Calculated properties

crystal, symmetry, system, functional, remark, result, experiment
Hf3Si3N8, C2, -, GGA-PBE, doubtful, hole conductivity effective mass (directional harmonic mean) 1.436 mₑ, -
B1 CsCl, -, -, GGA-PBEsol, without LO-TO splitting, highest optical phonon frequency at Γ 99 cm-1, "CsCl (Pm-3m): highest zone-centre phonon 101 cm⁻¹ (film, far-infrared transmission)"
Ti2Ta3NbN6, "P-6m2, No. 187", -, SevenNet-l3i5 (machine-learned potential), without LO-TO splitting, highest optical phonon frequency at Γ 615 cm-1, -
CoZnSiO4, "Imma, No. 74", "+2% biaxial strain parallel to (100), zero out-of-plane strain", GGA-PBEsol, -, mean nearest-neighbor separation 1.868 angstrom; minimum first-shell coordination distance d_min of Co 1.951 angstrom; first-shell Co bond distance (max.) 2.067 angstrom, -
kyawthuite (BiSbO4), -, +1% (001) biaxial strain, GGA-PBEsol, -, E(ε) − E(0) 1.671 meV atom⁻¹; average in-plane stress (tensile positive) 2.208 GPa, -
Na2CuLaCl6, "Fm-3m, No. 225", pressure: 2 GPa, GGA-PBEsol, -, unit-cell parameter a 10.14 angstrom; volumetric mass density 2.937 g/cm3; mean nearest-neighbor separation 2.658 angstrom; mean distance d_avg of the 12 nearest atoms from the Na site 3.588 angstrom, -
ZrNbCN, "P4/mmm, No. 123", -0.5% axial strain in the [001] direction, WC, -, DOS within ~0.2 eV of EF 0.359 states/eV per atom; avg. Fermi velocity vF 7.864 10⁵ m/s; E(ε) − E(0) 0.666 meV atom⁻¹; uniaxial stress (tension positive) -3.389 GPa, -
V2MnSi, Fm-3m, -, GGA-PBEsol, -, atomic volume 12 Å3/atom, -
Y4AgHg2In, R-3m, -, MACE-MPA-0 (machine-learned potential), -, atomic volume 26 Å3/atom, -
cubic ZrO2, Fm-3m, -, r²SCAN, -, hole conductivity effective mass (directional harmonic mean) 0.707 mₑ, -
Nowotny–Juza LiZnP, -, +1.5% axial strain in the [110] direction, PET-MAD-S 1.6 (machine-learned potential), -, atomic volume 16 Å3/atom, unstrained LiZnP (F-43m): volume 16.08 Å³/atom (diffraction)
PdPb2, "I4/mcm, No. 140", "+4.5% biaxial strain parallel to (001), zero out-of-plane strain", r²SCAN, -, calculated electronic band gap 0.0 eV, "unstrained PdPb2 (I4/mcm): band gap 0 eV (a metal, no gap)"
V3As2Se3, "P-62m, No. 189", "[0001], [1-100] shear strain component = +4.5%", LDA, not the ground state, net spin moment 0.4 μB per atom, -
Sr2CaTi2O7, I4mm, -, GGA-PBE, -, heat of formation -3.1 eV atom⁻¹, -
Fe2Co3Ag3, "Pmmm, No. 47", -, EAM (force field), -, G_VRH 48.98 GPa; aggregate Young's modulus Y (VRH) 131.6 GPa, -
Cd3HgZnTe5, "Cm, No. 8", -, GGA-PBEsol, -, lowest zone-center optical phonon frequency (negative if imaginary) 22.98 cm-1, -